Simulation summary

* SnSi2 [Fm-3m]: DFT (PBEsol) mean atomic volume 22 Å^3/atom
* bcc Fe [Im-3m], at 4 GPa: DFT (PBE) net magnetization 2.2 μB per atom [measured: Fe (Im-3m) at ambient pressure: saturation moment per atom = 2.2 μB (bulk)]
* AlGaSe₃ [R32]: DFT (PBEsol) lowest zone-centre optic mode frequency (negative when imaginary) 70.08 1/cm
* La₂IrSn₄ [Amm2], +3% equibiaxial strain in (010): SCAN electronic density of states near the Fermi level (within about 0.2 eV) 0.479 states/eV per atom
* Ru₃Te₅Se [Cm]: PET-OMat-S (machine-learned potential) bulk modulus K 91 GPa
* PbZrO3 [Cmcm], +2.4% uniaxial strain along [100]: PET-OMat-S (machine-learned potential) mean atomic volume 15 Å^3/atom [measured: unstrained PbZrO3 (Pbam): volume = 14.27 Å³/atom (100 K, diffraction)]
* B₃NPAs [Cm]: MACE-MPA-0 (machine-learned potential) lowest zone-centre optic mode frequency (negative when imaginary) 136.8 1/cm
* Sc₂Co₃Si [P6₃/mmc]: DFT (PBE) enthalpy of formation -0.6 eV atom⁻¹
* GaSe, 2D sheet, uniaxial ε = +1.5% along the shortest lattice translation: r2SCAN meta-GGA CBM depth below vacuum 3.7 eV
* monoclinic AlNbO₄ [C2/m], -4.5% biaxial strain in (001), no Poisson relaxation: SevenNet-l3i5 (machine-learned potential) strain energy per atom 69.67 meV atom⁻¹, mean biaxial stress (tension positive) -22.41 GPa
* ordered Cd₀.₂Zn₀.₈S [I4̄m2]: DFT (PBE) elastic stiffness c13 54.46 GPa, elastic stiffness c33 91.78 GPa, elastic stiffness c44 38.44 GPa, polycrystalline Poisson's ratio ν (Hill average) 0.311, polycrystalline longitudinal elastic wave velocity vl 4.988 km s⁻¹, shear sound speed (polycrystalline) 2.611 km s⁻¹
* ordered Sn₀.₂₅Si₀.₇₅ [P4̄m2]: DFT (PBEsol) lowest zone-centre optic mode frequency (negative when imaginary) 88.36 1/cm
* 6H-SiC, +1.2% equibiaxial strain in (112̄0): HSE06@PBE calculated bandgap 2.8 eV [measured: unstrained SiC (6H, P63mc): band gap = 3.03 eV (300 K)]
* BaHgS₂ [R3̄m]: DFT (PBEsol) theoretical density 4.417 g cm⁻³, mean nearest-neighbour distance 2.505 angstrom, lattice parameter a 4.854 angstrom, length of lattice vector c 22.22 angstrom, first-shell ⟨d⟩ at the S site 2.295 angstrom [measured: BaHgS2 (Pmc21): density = 5.92 g/cm³ (measured density)]
* CdSn₂Te₃ [P3̄m1]: rSCAN (remark: doubtful: it includes the strain energy of another functional's geometry) enthalpy of formation -0.3 eV atom⁻¹
* Ni2V2N [P4/mmm]: SevenNet-0 (machine-learned potential) enthalpy of formation -0.4 eV atom⁻¹